Crystal, Space group, Case, measured, Functional, Result
AlIn₂PAs₂, "Cm, monoclinic", "iron at the aluminum position, with 16.7% iron", -, PBE, a 13.91 Å; b-axis lattice constant 4.208 Å; unit cell dimension c 5.949 Å; average nearest-neighbor distance at the 4-coordinate dopant site 2.411 Å; per-atom volume change ΔV/V_0 -0.297 %
ZnZr₂, -, "(100)-cut slab, thickness ≈ 8 Å", -, PBE, a 3.288 Å; b-axis lattice constant 11.40 Å; average nearest-neighbour interatomic distance 2.922 Å; height difference Δz between the highest and lowest atoms 6.913 Å
Cu2O, Pn-3m, "Zn substituting for Cu, 1 in 32", -, r2SCAN, a 4.260 Å; average nearest-neighbor distance at the 2-coordinate dopant site 1.922 Å; per-atom volume change ΔV/V_0 0.810 %
Ni₃Pd₂, "Immm, orthorhombic", -, -, PBE, a 2.671 Å; b-axis lattice constant 3.549 Å; unit cell dimension c 13.54 Å; D_calc 10.06 g/cm3; average nearest-neighbour interatomic distance 2.501 Å; shortest nearest-neighbor distance 2.408 Å
SnSSe, "Pmn2₁, orthorhombic", -, -, PBE+D3(BJ), a 3.750 Å; b-axis lattice constant 6.477 Å; unit cell dimension c 11.87 Å; D_calc 5.292 g/cm3; average nearest-neighbour interatomic distance 2.627 Å; average spacing between neighboring layers 5.935 Å
rock salt RbI, -, "selenium at the iodine position, site fraction 1/16", -, PBE, a 7.465 Å; average nearest-neighbor distance at the 6-coordinate dopant site 3.660 Å; per-atom volume change ΔV/V_0 -0.805 %
ordered MoS₀.₅Se₀.₅Te, "P3m1, trigonal", -, -, rev-vdW-DF2, a 3.382 Å; unit cell dimension c 13.29 Å
Ta2CS, -, "(11-20) film, about 8 Å thick (on the ordered crystal's own axes)", -, PBEsol, a 5.600 Å; b-axis lattice constant 6.238 Å; average nearest-neighbour interatomic distance 2.234 Å; height difference Δz between the highest and lowest atoms 6.692 Å
InZr₂C MAX phase, -, "chlorine at the carbon position, site fraction 1/8", -, PBEsol, a 3.354 Å; unit cell dimension c 14.90 Å; average nearest-neighbor distance at the 6-coordinate dopant site 2.446 Å; per-atom volume change ΔV/V_0 1.200 %
HfSiO₄, "Cmmm, orthorhombic", -, -, PBEsol, a 6.329 Å; b-axis lattice constant 6.501 Å; unit cell dimension c 2.945 Å
VGaGe₂, "P3m1, trigonal", -, -, PBEsol, a 4.108 Å; unit cell dimension c 10.41 Å; D_calc 5.806 g/cm3; average nearest-neighbour interatomic distance 2.508 Å; shortest nearest-neighbor distance 2.449 Å
Mg₂SiO₄, "P-3m1, trigonal", "nitrogen at the oxygen position (site 2 of 2), with 3.12% nitrogen", -, PBEsol, a 5.955 Å; unit cell dimension c 4.804 Å; mean separation between the doped site and its nearest neighbour (NN) 1.737 Å; per-atom volume change ΔV/V_0 0.448 %
In₃As₂Sb, "F222, orthorhombic", -, -, PBEsol, a 6.236 Å; b-axis lattice constant 6.239 Å; unit cell dimension c 18.70 Å; D_calc 5.624 g/cm3; average nearest-neighbour interatomic distance 2.680 Å; In–neighbour distance averaged over the 4 closest atoms 2.702 Å
wurtzite ZnS, -, "chlorine at the sulfur position, site fraction 1/18", -, r2SCAN, a 3.830 Å; unit cell dimension c 6.286 Å; average nearest-neighbor distance at the 4-coordinate dopant site 2.534 Å; per-atom volume change ΔV/V_0 2.072 %
GaInO₃, "R32, rhombohedral", "tin at the indium position, site fraction 1/8", -, PBEsol, a 5.297 Å; unit cell dimension c 13.97 Å; average nearest-neighbor distance at the 6-coordinate dopant site 2.112 Å; per-atom volume change ΔV/V_0 0.914 %
RuSbAs, Pmn21, "Ge substituting for As, under -1% of biaxial strain in the (010) plane (on the ordered crystal's own axes), 1 in 8", -, PBE, a 3.092 Å; b-axis lattice constant 6.531 Å; unit cell dimension c 5.693 Å; average nearest-neighbor distance at the 4-coordinate dopant site 2.559 Å; per-atom volume change ΔV/V_0 0.053 %
PtScMgSi, "P6₃mc, hexagonal", -, -, PBEsol, a 4.306 Å; unit cell dimension c 8.622 Å; D_calc 7.015 g/cm3; average nearest-neighbour interatomic distance 2.653 Å; shortest nearest-neighbor distance 2.486 Å
TlScS₂, "P6₃/mmc, hexagonal", -, "a = 3.761, c = 14.942 Å (powder)", PBE, a 3.799 Å; unit cell dimension c 14.99 Å
InSe, -, sheet, -, PBEsol, a 3.999 Å; b-axis lattice constant 6.920 Å; average nearest-neighbour interatomic distance 2.640 Å; height difference Δz between the highest and lowest atoms 5.339 Å; In–neighbour distance averaged over the 4 closest atoms 2.674 Å
Mo₃Ta, "R-3m, rhombohedral", -, -, PBEsol, a 8.926 Å; unit cell dimension c 2.755 Å
1T-PtSe2, P-3m1, -, "a = 3.724, c = 5.062 Å (trigonal, C6), density = 9.53 g/cm³", PBE+D3(BJ), a 3.772 Å; unit cell dimension c 4.820 Å; D_calc 9.871 g/cm3; average nearest-neighbour interatomic distance 2.526 Å; average spacing between neighboring layers 4.819 Å
Al2SeS, -, sheet, -, PBE, a 3.678 Å; height difference Δz between the highest and lowest atoms 4.820 Å
CuAgSrSi, "R3m, rhombohedral", -, -, LDA, a 4.215 Å; unit cell dimension c 15.76 Å; D_calc 5.900 g/cm3; average nearest-neighbour interatomic distance 2.628 Å; shortest nearest-neighbor distance 2.437 Å
Sn₂Pb₃S₅, "C2/m, monoclinic", "phosphorus at the sulfur position (site 2 of 3), site fraction 1/15", -, PBE, a 13.90 Å; b-axis lattice constant 4.189 Å; unit cell dimension c 10.27 Å; average nearest-neighbor distance at the 6-coordinate dopant site 2.885 Å; per-atom volume change ΔV/V_0 -1.291 %
GaBAs₂, "R3m, rhombohedral", -, -, PBEsol, a 3.681 Å; unit cell dimension c 18.39 Å
NaCl-type YAs, -, "silicon at the arsenic position, site fraction 1/16", -, r2SCAN, a 5.826 Å; average nearest-neighbor distance at the 6-coordinate dopant site 2.903 Å; per-atom volume change ΔV/V_0 0.042 %
WOSe, "P-6m2, hexagonal", "niobium at the tungsten position (next to 6 O), with 12.5% niobium", -, rev-vdW-DF2, a 3.041 Å; unit cell dimension c 11.72 Å; average nearest-neighbor distance at the 6-coordinate dopant site 2.161 Å; per-atom volume change ΔV/V_0 -0.469 %
In2SeS, R3m, "I substituting for Se, 1 in 7", -, PBE+D3(BJ), a 4.004 Å; unit cell dimension c 24.61 Å; average nearest-neighbor distance at the 3-coordinate dopant site 2.974 Å; per-atom volume change ΔV/V_0 2.602 %
SnTiSi₂O₈, "Immm, orthorhombic", "boron at the silicon position, site fraction 1/6", -, PBE, a 5.950 Å; b-axis lattice constant 6.313 Å; unit cell dimension c 6.435 Å; average nearest-neighbor distance at the 6-coordinate dopant site 1.934 Å; per-atom volume change ΔV/V_0 2.573 %
ordered In₁.₅Ga₀.₅O₃, "R3, rhombohedral", "tin at the indium position (site 1 of 3), site fraction 1/12", -, PBEsol, a 5.409 Å; unit cell dimension c 14.26 Å; average nearest-neighbor distance at the 6-coordinate dopant site 2.125 Å; per-atom volume change ΔV/V_0 0.815 %
ordered VSSe₀.₅Te₀.₅, "P3m1, trigonal", -, -, PBE+D3(BJ), a 3.264 Å; unit cell dimension c 24.56 Å
cubic perovskite MgCsF₃, -, -, -, r2SCAN, a 4.185 Å